First-principles data

Sr2CrOsO6 (space group Pmma)
functional: r2SCAN+U
maximum local magnetic moment: 2.29 μ_B
saturation magnetization: 0.00 T
energy gain of the FM state over the most stable alternative spin configuration: -227 meV per magnetic atom
expt.: Sr2CrOsO6 (R-3): ordered moment = 2.03 μB (for Cr, give or take 0.3, at 2 K, by neutron diffraction, on a powder); Sr2CrOsO6 (R-3): saturation moment per atom = 0.022 μB (polycrystal, 4.5 K, vibrating-sample magnetometry up to 35 T)

CeRu5Al4 (space group C2/m, #12), spin polarisation off
functional: r²SCAN
average volume per atom: 14.5 Å^3/atom